First-principles data

1. GeC (space group R-3m), -2.4% biaxial strain in the (0001) plane: PBEsol lattice parameter along the a axis 3.143 Å, lattice parameter c 16.45 Å, mass density 5.993 g cm⁻³, average distance from each atom to its closest neighbor 1.758 Å, shortest Ge nearest-neighbour distance 1.960 Å, longest Ge–neighbour distance in the first coordination sphere 1.960 Å
2. HgSe2Zn (space group P3m1), in the unit cell of HgZnS2: PBEsol average distance from each atom to its closest neighbor 2.384 Å, average distance from the Se site to its 4 nearest neighbors 2.442 Å
3. AlB2-type scandium diboride, (10-10) biaxial strain, ε = +1.6%: PBEsol lowest q = 0 optical phonon frequency ν_opt (minus sign if imaginary) 404.3 cm-1, λ 0.316, electronic MFP λe (T = 300 K) 12.52 nm
4. yttrium phosphide (YP) (space group Fm-3m): PBEsol bulk modulus K 92 GPa
5. MgO2Zn (space group P3m1), (0001) biaxial strain, ε = -0.75%: PBEsol arithmetic mean of the Voigt and Reuss shear moduli 42.27 GPa, isotropic Young's modulus in the Voigt–Reuss–Hill (VRH) scheme 115.0 GPa, C11 201.3 GPa, C12 117.5 GPa, C13 102.0 GPa
6. Al2PSb (space group P3m1): PET-OMAD-S (machine-learned potential) arithmetic mean of the Voigt and Reuss shear moduli 30.41 GPa, isotropic Young's modulus in the Voigt–Reuss–Hill (VRH) scheme 78.54 GPa, C11 102.5 GPa, C12 44.76 GPa, C13 36.17 GPa, C33 126.3 GPa
7. rock-salt NaF (space group Fm-3m): HSE06@PBE calculated band gap 8.51 eV; vs expt.: band gap = 11.5 eV
8. CdHgTe2 (space group P-4m2): PBEsol (remark: doubtful) average linear thermal expansion coefficient at 300 K 5.418 10⁻⁶/K
9. C2HfZr (space group P-6m2): PW91 DOS within ~0.2 eV of EF 0.157 states/eV per atom, Fermi velocity averaged over the Fermi surface 6.163 10⁵ m/s
10. CuIr (space group Pmmn): PBEsol bulk modulus K 246 GPa
11. TaMo3N4 (space group P-6m2): RPBE (remark: doubtful: it includes the strain energy of another functional's geometry) E_f -0.60 eV/atom
12. rock salt scandium antimonide (space group Fm-3m): PET-OMAD-S (machine-learned potential) arithmetic mean of the Voigt and Reuss shear moduli 36.15 GPa, isotropic Young's modulus in the Voigt–Reuss–Hill (VRH) scheme 91.92 GPa, C11 165.1 GPa, C12 17.93 GPa, C44 21.49 GPa, highest zone-center phonon frequency of the computed cell 213.6 cm-1